Calculated properties

Ge(TeO₃)₂ (P2₁/c, no. 14)
functional: HSE
mean atomic volume: 15.5 Å³ per atom
expt.: volume 14.81 Å³/atom (293 K, diffraction)

RbMn₂Se₄ (P2/m, no. 10)
functional: r²SCAN
mean atomic volume: 27.7 Å³ per atom

RbLaW₂O₈ (C2/m, no. 12)
functional: HSE
mean atomic volume: 14.7 Å³ per atom
expt.: volume 14.68 Å³/atom (diffraction)

spinel CdCr₂Se₄
functional: r2SCAN+rVV10
mean atomic volume: 22.3 Å³ per atom
expt.: volume 22.12 Å³/atom (diffraction)

Sn4GeTe4Se (R3m)
functional: r²SCAN
mean atomic volume: 30.9 Å³ per atom

Nd₂Pt₃P (Fmmm, no. 69)
functional: r²SCAN
mean atomic volume: 21.2 Å³ per atom

IrHgIn₃ (Pm-3m, no. 221)
functional: r²SCAN
mean atomic volume: 27.6 Å³ per atom

KAg₃S₂ (Fd-3m, no. 227)
functional: r2SCAN+rVV10
mean atomic volume: 22.5 Å³ per atom

GeSe (Cmcm, no. 63)
functional: r2SCAN+rVV10
mean atomic volume: 22.7 Å³ per atom
expt.: GeSe (Pnma): volume 22.91 Å³/atom (diffraction)

2H-CuScO₂ (P6₃/mmc, no. 194)
functional: HSEsol
mean atomic volume: 12.4 Å³ per atom
expt.: volume 12.74 Å³/atom (290 K, diffraction)

Li₂CrF₆ (P4₂/mnm, no. 136)
functional: r2SCAN+U
mean atomic volume: 10.2 Å³ per atom
expt.: Li2CrF6 (P21/c): volume 10.38 Å³/atom (diffraction)

Sc₄OsCl₄ (C2/c, no. 15)
functional: r²SCAN
mean atomic volume: 21.9 Å³ per atom

Hg₂GeSe₄ (I-4, no. 82)
functional: r2SCAN+rVV10
mean atomic volume: 26.4 Å³ per atom
expt.: volume 25.93 Å³/atom (diffraction)

Ni3ZnSi2 (P1)
functional: r²SCAN
mean atomic volume: 11.3 Å³ per atom

Pt₃Te₂ (Cmcm, no. 63)
functional: r2SCAN+rVV10
mean atomic volume: 19.9 Å³ per atom

Rb₂Pd₃Se₄ (Fddd, no. 70)
functional: r2SCAN+rVV10
mean atomic volume: 26.2 Å³ per atom

FeTi₆N₄ (Cmcm, no. 63)
functional: r2SCAN+rVV10
mean atomic volume: 10.8 Å³ per atom

ZrMoGe (Pnma, no. 62)
functional: r²SCAN
mean atomic volume: 17.5 Å³ per atom

MgSc2O4 (Imma)
functional: r2SCAN+rVV10
mean atomic volume: 11.7 Å³ per atom

Hf₃Zn₃N (Fd-3m, no. 227)
functional: r²SCAN
mean atomic volume: 15.2 Å³ per atom

Ta₅W₃ (P4/mmm, no. 123)
functional: r2SCAN+rVV10
mean atomic volume: 17.0 Å³ per atom

LiPrAs (P4/nmm)
functional: r²SCAN
mean atomic volume: 21.6 Å³ per atom

Ba2SrUO6 (P21/c)
functional: r²SCAN
mean atomic volume: 17.4 Å³ per atom

Ca₃SnTe₄ (Pm-3m, no. 221)
functional: r2SCAN+rVV10
mean atomic volume: 32.0 Å³ per atom